Simulation summary

Task: estimate the WC result for Ti8Ge (space group I4/mmm, #139).
Answer: computed bandgap 0.00 eV

Q: What does r2SCAN give for CsCl-type RuTa (at a pressure of 4.5 GPa)?
A: The mean atomic volume is 15.5 Å3/atom.
Experimentally, RuTa (Pm-3m) at ambient pressure has a volume of 16.19 Å³/atom (diffraction).

Q: What does r2SCAN+rVV10 give for CO2 (space group P42/mnm) (started as P42/mnm)?
A: The total-energy difference E − E_R-3c is -0.97 meV per atom.

Q: What does PBEsol give for IrLaMgGe2 (space group I-4m2, #119) (under uniaxial strain of +3.6% in the [001] direction)?
A: The computed bandgap is 0.00 eV.

Task: estimate the MS-B86bl result for ordered ScTe0.75Se0.25 (space group Pm-3m, #221) (Imma configuration, 50% heteroatomic pairs).
Answer: density of states within about 0.4 eV of the Fermi energy 0.788 states/eV per atom

Q: What does PET-OMat-S (machine-learned potential) give for PbZr2 (space group I4/mcm, #140)?
A: The mean atomic volume is 24.0 Å3/atom.

Q: What does r2SCAN give for Sr2MnWO6 (space group P21/c) (+2.4% biaxial strain in the (100) plane, other dimensions held) (remark: not the ground state)?
A: The magnetic moment is 0.50 μ_B/atom.

Task: estimate the PBEsol result for BaSrHgPb (space group F-43m).
Answer: mean atomic volume 34.3 Å3/atom

Task: estimate the HSE06 result for Sc2Tl2As2O (space group I4/mmm, #139).
Answer: computed bandgap 0.00 eV

Task: estimate the PET-OMat-S (machine-learned potential) result for Zr2VTe4 (space group P-1).
Answer: formation enthalpy -0.74 eV per atom

Task: estimate the PET-MAD-S 1.6 (machine-learned potential) result for Al2CuSbSe2 (space group I-4m2, #119).
Answer: c44 39.55 GPa, Poisson's ratio (Hill) 0.292, longitudinal sound speed in the polycrystalline material 4.642 km/s, S-wave velocity of the polycrystalline material 2.517 km/s and Debye temperature from elastic constants 289.5 K

Task: estimate the BEEF-vdW result for Sn4Rh5CoLa4 (space group Pm, #6) (remark: doubtful: the average over energy may be far from the value at the Fermi level itself, and can even change the other way).
Answer: density of states within about 0.4 eV of the Fermi energy 0.684 states/eV per atom

Q: What does r2SCAN give for Zr6SiSb2 (space group P-62m)?
A: The bulk modulus B is 122 GPa.

Q: What does r2SCAN+SOC give for Ni2FeTa (space group P4/mmm, #123)?
A: The density of states within about 0.2 eV of the Fermi energy is 0.529 states/eV per atom, the largest local magnetic moment (spin contribution) is 1.548 Bohr magnetons and the largest absolute orbital contribution to an atom's magnetic moment is 0.055 Bohr magnetons.

Q: What does r2SCAN give for Sr6AlInO2 (space group Fm-3m) (+1.5% biaxial strain in the (001) plane, other dimensions held)?
A: The computed bandgap is 0.00 eV.

Task: estimate the r2SCAN result for Pu2SOBr2 (space group P-4m2) (remark: doubtful).
Answer: density of states within about 0.2 eV of the Fermi energy 1.273 states/eV per atom and spin polarization near EF 100 %

Task: estimate the PBEsol0 result for ordered PbZnSe0.5Te1.5 (space group P-4m2, #115) (cell parameters taken from Cd2Zn2SeTe3).
Answer: photon energy at which the absorption coefficient reaches 10 μm⁻¹ 2.369 eV, reflectance at 589 nm 31.44 %, 589 nm refractive index 3.547, optical constant k at λ = 589 nm 0.139, 193 nm refractive index 2.024 and optical constant k at λ = 193 nm 2.573

Task: estimate the HISS result for Cu4Sc3 (space group I4/mmm, #139).
Answer: computed bandgap 0.00 eV

Task: estimate the HSE06 result for ordered AlP0.2Sb0.8 (space group R3m, #160) (+1.5% biaxial strain in (0001), no Poisson relaxation).
Answer: computed Eg (direct) 0.862 eV, harmonic average of the effective mass of holes over crystal directions 0.217 m₀, energy relative to the unstrained structure 5.431 meV per atom and average of the two in-plane principal stresses (tension taken as positive) 2.078 GPa

Q: What does HSE06+D3 give for Cl (space group I4/m)?
A: The mean atomic volume is 36.3 Å3/atom.
Experimentally, Cl (Cmce) has a volume of 27.89 Å³/atom (55 K, diffraction).

Task: estimate the r2SCAN result for Sc2GaN3 (space group Amm2, #38).
Answer: harmonic average of the effective mass of holes over crystal directions 0.394 m₀

Q: What does HSE06 give for Zr2Hf2O (space group P4/mmm, #123)?
A: The computed bandgap is 0.00 eV.

Q: What does PBEsol give for V4Rh4As3P (space group Pm) (on the lattice of Nb4Rh4As3P)?
A: The magnetic moment is 0.32 μ_B/atom.

Task: estimate the HSE06 result for ScKTe2 (space group R-3m, #166).
Answer: computed Eg (direct) 2.249 eV and harmonic average of the effective mass of holes over crystal directions 0.303 m₀

Q: What does B3LYP give for PbCaTl2Br6 (space group Fm-3m, #225)?
A: The computed Eg (direct) is 4.413 eV.

Q: What does PBEsol give for Nb4Ta3C2N5 (space group R3m, #160) (at a pressure of 8 GPa)?
A: The mean atomic volume is 10.4 Å3/atom.

Q: What does PBEsol give for Co2W (space group Fd-3m, #227) (spin-restricted)?
A: The lattice parameter a is 6.529 Å, the density ρ is 14.40 g cm⁻³ and the ⟨dNN⟩ is 2.441 Å.

Task: estimate the MACE-MPA-0 (machine-learned potential) result for In3Au4Sb (space group Cmmm, #65) (remark: doubtful: it relaxed to a cell whose proportions differ from the given one's by over 8%).
Answer: mean atomic volume 23.8 Å3/atom

Q: What does DD-PBE0 give for C7H8S (space group P21)?
A: The computed bandgap is 6.29 eV.

Task: estimate the HISS+SOC result for Sn (elemental tin) (space group R-3m, #166).
Answer: density of states within about 0.2 eV of the Fermi energy 0.483 states/eV per atom and Fermi-surface average of vF 13.67 10⁵ m/s

Q: What does r2SCAN+rVV10 give for ordered Sn0.25Ge0.75Se0.5Te0.5 (space group R3m, #160) (-2.25% [1-100] uniaxial strain, lateral dimensions fixed)?
A: The energy relative to the unstrained structure is 4.402 meV per atom and the uniaxial stress σ (positive in tension) is -2.336 GPa.

Q: What does optB88-vdW give for full-Heusler Ru2TiSi (under uniaxial strain of +0.5% in the [110] direction)?
A: The density of states within about 0.2 eV of the Fermi energy is 0.025 states/eV per atom, the energy relative to the unstrained structure is 0.332 meV per atom and the uniaxial stress σ (positive in tension) is 1.527 GPa.